Calculated properties

compound & symmetry & system & method & remark & result & experiment \\
\hline
ordered Si0.5Ge0.5 & R-3m & -1.5% biaxial strain in the (11-20) plane & MACE-MPA-0 (machine-learned potential) & - & volume 21 Å³ per atom & - \\
alpha-CoI2 & P-3m1 & - & rVV10 & not the ground state & net magnetization 1.0 μ_B/atom & - \\
WN & P6_3/mmc & at 8 GPa & GGA-PBE & - & volumetric mass density 16.46 g/cm^3; average distance from each atom to its closest neighbor 2.177 Å; shortest interatomic distance involving W 2.177 Å & WN (hexagonal, P-6m2) at ambient pressure: density = 15940 kg/m³ \\
ZrGeSi2O8 & C2/m & +2.4% biaxial strain in the (001) plane & GGA-PBEsol & - & hole effective mass (harmonic mean over directions) 1.566 m_e; energy relative to the unstrained structure 13.11 meV atom⁻¹; average in-plane normal stress (+ tensile, − compressive) 9.295 GPa & - \\
thenardite (Na2SO4) & Fddd & - & SevenNet-l3i5 (machine-learned potential) & - & ΔH_f -1.8 eV/atom & formation enthalpy = -1385 kJ/mol (298 K) \\
LiMn3Co4O12 & Im-3 & - & PBE+U & - & maximum atom-resolved spin moment 3.920 μ_B & - \\
RbH8InN4 & P4/n & - & GGA-PBE & doubtful & hole effective mass (harmonic mean over directions) 3.140 m_e & - \\
CaH2 & Fm-3m & - & PET-MAD-S 1.6 (machine-learned potential) & - & minimum optical phonon frequency ω_min at the Γ point (imaginary modes negative) 725.1 cm^-1 & - \\
Au3PdCu4Sn4 & Amm2 & - & r²SCAN & - & average DOS within approximately ±0.4 eV of the Fermi level 0.278 states/eV per atom & - \\
HfSn3S8 & P2/m & - & vdW-DF & doubtful: it includes the strain energy of another functional's geometry & ΔH_f -0.8 eV/atom & - \\
ordered Ga0.5Al0.5N & P3m1 & -3% biaxial strain in the (0001) plane & GGA-PBE & - & a 3.077 Å; c lattice constant 15.64 Å; volumetric mass density 4.845 g/cm^3; average distance from each atom to its closest neighbor 1.897 Å; minimum first-shell distance around Ga 1.915 Å; longest Ga–neighbour distance in the first coordination sphere 1.973 Å & - \\
SrCaPCl & P4/mmm & - & rSCAN & - & average electron effective mass 0.21 m_e & - \\
CoAg & Pm-3m & - & GGA-PBEsol & - & ΔH_f 0.6 eV/atom & - \\
TiNbAl6 & Cmmm & -0.5% uniaxial strain along [100] & PET-OMat-S (machine-learned potential) & without LO-TO splitting & maximum zone-center phonon frequency (no LO-TO splitting) 380 cm^-1 & - \\
siderite (FeCO3) & - & - & GGA-PBE & not the ground state & volume 10 Å³ per atom & volume = 9.76 Å³/atom (diffraction) \\
Sn2Pb3Si3 & P3m1 & - & GGA-PBEsol & - & volume 31 Å³ per atom & - \\
ordered In0.75Ga0.25Te0.25Se0.75 & Cm & -1% uniaxial strain along [001] & LDA & doubtful: the gap is so narrow that the bands may be inverted & hole effective mass (harmonic mean over directions) 0.084 m_e & - \\
ordered LuGa0.5Al0.5O3 & Cm & - & GGA-PBE & doubtful & avg. 1NN shell distance (Lu site) 2.198 Å & - \\
RuCuAl4 & P4/mmm & -1.5% biaxial strain in the (110) plane & GGA-PBE & - & volume 17 Å³ per atom & - \\
CdInGaSe4 & I-4 & -4.5% biaxial strain in the (110) plane & GGA-PBEsol & - & average electron effective mass 0.09 m_e & - \\
K3PS4 & I-42m & - & GGA-PBE & - & volumetric mass density 1.670 g/cm^3; average distance from each atom to its closest neighbor 2.480 Å; a 6.826 Å; c lattice constant 11.80 Å; mean distance d_avg of the 4 nearest atoms from the K site 3.165 Å & - \\
rhombohedral BaTiO3 & R3m & +3% biaxial strain in the (0001) plane & GGA-PBEsol & - & average in-plane normal stress (+ tensile, − compressive) 8.121 GPa & - \\
γ-Zn3P2O8 & - & +2% uniaxial strain along [010], other dimensions held & HSE06@PBE & - & computed minimum vertical band gap 5.724 eV & - \\
SbAlNAs & P3m1 & - & GGA-PBE & - & volumetric mass density 4.720 g/cm^3; average distance from each atom to its closest neighbor 2.160 Å; a 3.998 Å; c lattice constant 6.041 Å; mean distance d_avg of the 3 nearest atoms from the Sb site 2.341 Å & - \\